Calculated properties

Li2TaNbO6 (space group C2); DFT-PBEsol; computed bandgap energy: 3.76 eV
AgAl₃, film, in (010) orientation,, ~12 Å slab cut parallel to the {110} planes of the cubic parent structure; DFT-PBE; computed bandgap energy: 0.00 eV
monoclinic SiC₃ (space group Cc); DFT-PBE; computed bandgap energy: 1.33 eV
VGeSi (space group F222), (110) surface, 8.2 Å film; DFT-PBEsol; computed bandgap energy: 0.00 eV
WSTe, two-dimensional crystal; hybrid DFT (HSE06); computed bandgap energy: 1.73 eV
orthorhombic ZrO₂ (space group Pca2₁); DFT (r2SCAN); computed bandgap energy: 4.48 eV; vs expt.: ZrO2 (P21/c): band gap = 5.3 eV
trigonal MgBe₃O₄(112̄0) (space group P3m1), 7.2-Å-thick slab; HSE06@PBE; computed bandgap energy: 5.55 eV
r-BN (space group R3m), two-dimensional crystal, 4 layers thick; HSE06@PBE; computed bandgap energy: 5.37 eV; vs expt.: BN (R3m): optical gap = 6.15 eV (film, 1 layer, 4 K, deep-UV reflectance contrast)
tetragonal SrPdZnSi₂ (space group I4̄m2); DFT (LDA); computed bandgap energy: 0.00 eV
Li2GeO3 (space group Cmc21), (100) surface, 9.6 Å film; DFT-PBEsol; computed bandgap energy: 3.76 eV; vs expt.: bulk Li2GeO3 (Cmc21): optical gap = 6.0 eV
rhombohedral ordered Cs₀.₅Rb₀.₅F (space group R3̄m); WC; computed bandgap energy: 5.35 eV
monoclinic ordered Cd₀.₇₅Zn₀.₂₅O (space group C2/m); r²SCAN0+D4; computed bandgap energy: 2.09 eV; vs expt.: Cd0.75Zn0.25O (alloy, Fm-3m): optical gap = 2.8 eV
orthorhombic CaHgF₄(100) (space group Cmmm), 10.9-Å-thick slab; rSCAN; computed bandgap energy: 2.29 eV
monoclinic W₃S₄Se₂ (space group Cm); PBE+D3(BJ); computed bandgap energy: 0.89 eV
WSSe (space group P-6m2); hybrid DFT (HSE06); computed bandgap energy: 1.11 eV; vs expt.: WSSe (P3m1): optical gap = 1.84 eV (film, 1 layer, photoluminescence band centre)
NiCu6 (space group C2/m), (100) surface, 4.2 Å film; DFT (LDA); computed bandgap energy: 0.00 eV